Calculations on hexagonal Ge1 Te2 in P6$_3$mc with rev-vdW-DF2 yield a volume of 27.7 Å3/atom.
With GAM, we obtain for MgCd2ZnS4 in P-42m a volume of 24.2 Å3/atom.
With HSE06+D3(BJ), we obtain for monoclinic C$_2$H$_4$O$_2$SSe in Pc (at 1.5 GPa) a volume of 10.6 Å3/atom. As measured, C2H4O2SSe (Pc) at ambient pressure has a volume of 11.87 Å³/atom (173 K, diffraction).
Calculations on tetragonal Cd1 Cu1 O2 in I$\bar{4}$2d with SevenNet-0 (machine-learned potential) yield a volume of 14.2 Å3/atom.
With DFT (r2SCAN), we obtain for orthorhombic Cu2 Lu1 Mg1 in Cmcm a volume of 18.4 Å3/atom.
Calculations on monoclinic Br2 Mo1 O1 in C2/m with rev-vdW-DF2 yield a volume of 21.5 Å3/atom.
With hybrid DFT (HSE06), we obtain for coesite (SiO2) in C2/c (-0.8% biaxial strain in the (010) plane) a volume of 11.4 Å3/atom. When unstrained SiO2 (C2/c) is measured, the volume is 11.38 Å³/atom (diffraction).
Calculations on In4PAs3 in Amm2 with DFT-PBEsol yield a volume of 27.5 Å3/atom.
Calculations on Cu2ZnGeS4 in Ama2 with DFT (r2SCAN) yield a volume of 18.9 Å3/atom.
Calculations on A15 Mo$_3$Ge in Pm$\bar{3}$n (at 3 GPa) with DFT (LDA) yield a volume of 14.4 Å3/atom.
With optB88-vdW, we obtain for monoclinic Mg2 O7 Sb2 in C2/m a volume of 14.1 Å3/atom.
With PET-OMat-S (machine-learned potential), we obtain for Ge in P43212 (+1.5% biaxial strain in the (100) plane) a volume of 22.2 Å3/atom. Experimentally, unstrained Ge (P43212) has a volume of 20.45 Å³/atom (diffraction).